{"compound": "aluminum vanadium oxide (AlVO4)", "space_group": "P2/c, no. 13", "method": "LDA", "formation energy from the elements [eV/atom]": -2.91}
{"compound": "1T-MnSe2", "space_group": "P-3m1, no. 164", "system": "+2.25% (0001) biaxial strain", "method": "LDA", "theoretical band-gap energy [eV]": 0.00}
{"compound": "ordered Mg0.4Zn0.6Te", "space_group": "R3m, no. 160", "method": "r2SCAN", "atomic volume [Å³/atom]": 30.6}
{"compound": "Cs2AgRhCl6", "space_group": "P-3m1", "system": "-1% biaxial strain in the (10-10) plane", "method": "PBEsol", "min. optical phonon freq. at Γ (imag. as negative) [cm^-1]": 40.92, "average high-frequency dielectric constant": 3.488, "mean long-wavelength refractive index": 1.867}
{"compound": "GeO2", "space_group": "Pnma, no. 62", "method": "HSE06", "theoretical band-gap energy [eV]": 4.61, "observed": "GeO2 (rutile, P42/mnm): band gap 4.68 eV (10 K, optical absorption)"}
{"compound": "intermetallic Cu5Sn", "space_group": "R32, no. 155", "method": "HSE06", "theoretical band-gap energy [eV]": 0.00, "observed": "Cu5Sn (phase not stated): band gap 0 eV (metallic, no gap)"}
{"compound": "BiNY2", "space_group": "P4/nmm, no. 129", "method": "PBEsol", "formation energy from the elements [eV/atom]": -1.38}
{"compound": "Ta2AlB", "space_group": "P63/mmc", "method": "HISS+SOC", "theoretical band-gap energy [eV]": 0.00}
{"compound": "lithium niobate-type MgO3Ti", "method": "GW (G₀W₀@HSE06)", "theoretical band-gap energy [eV]": 5.95, "observed": "MgO3Ti (R-3): band gap 3.7 eV (298 K)"}
{"compound": "ordered In0.75Ga0.25P", "space_group": "P3m1, no. 156", "method": "HSE06", "atomic volume [Å³/atom]": 24.4}
{"compound": "Pb6S2SeTe3", "space_group": "Cm, no. 8", "method": "PBEsol", "atomic volume [Å³/atom]": 29.8}
{"compound": "NbPtIr4", "space_group": "F-43m", "method": "r2SCAN", "theoretical band-gap energy [eV]": 0.00}
{"compound": "TiPt2Se4Te2", "space_group": "P-3m1", "method": "HSE06", "electronic density of states near the Fermi level (within about 0.2 eV) [states/eV per atom]": 0.189, "spin polarisation of the electronic states near the Fermi level [%]": 71.35, "max. atomic spin moment ms [Bohr magnetons]": 0.228}
{"compound": "cesium potassium rhodium chloride (Cs2KRhCl6)", "space_group": "Fm-3m, no. 225", "method": "WC", "atomic volume [Å³/atom]": 29.1}
{"compound": "cesium silver bromide (Cs5AgBr4)", "space_group": "I4/mmm, no. 139", "method": "r2SCAN", "remark": "without LO-TO splitting", "highest-frequency Γ mode without LO–TO splitting [cm^-1]": 91}
{"compound": "Ir4Pd2In5Ga", "space_group": "I4/mmm", "method": "SCAN", "remark": "doubtful: it includes the strain energy of another functional's geometry", "formation energy from the elements [eV/atom]": -0.25}
{"compound": "SnCSi", "space_group": "Imm2", "method": "SevenNet-l3i5 (machine-learned potential)", "θD from elastic constants [K]": 372.4}
{"compound": "As2Se3", "space_group": "P-3m1, no. 164", "system": "+2.4% (0001) biaxial strain", "method": "rev-vdW-DF2", "strain-induced change in total energy [meV atom⁻¹]": 9.414, "avg. in-plane stress (+ = tension) [GPa]": 2.513}
{"compound": "calcium cadmium zinc oxide (CaCd2ZnO4)", "space_group": "Imma, no. 74", "method": "r2SCAN", "formation energy from the elements [eV/atom]": -1.77}
{"compound": "ordered Na0.4K0.6Br", "space_group": "C2/m, no. 12", "method": "evGW0@r²SCAN", "theoretical minimum direct band gap [eV]": 7.238}
{"compound": "CN3Ti3W", "space_group": "P4/mmm, no. 123", "method": "SevenNet-l3i5 (machine-learned potential)", "atomic volume [Å³/atom]": 9.9}
{"compound": "ordered PbSe0.2Te0.8", "space_group": "C2/m, no. 12", "system": "biaxially strained by +3% in the (010) plane, cell otherwise fixed", "method": "HSE06", "theoretical minimum direct band gap [eV]": 1.194, "strain-induced change in total energy [meV atom⁻¹]": 17.75, "avg. in-plane stress (+ = tension) [GPa]": 2.643}
{"compound": "ordered W0.5Mo0.5", "space_group": "Fd-3m, no. 227", "method": "PBEsol", "atomic volume [Å³/atom]": 15.5}
{"compound": "Cd6S2Se3Te", "space_group": "P31m, no. 157", "method": "HISS", "atomic volume [Å³/atom]": 28.2}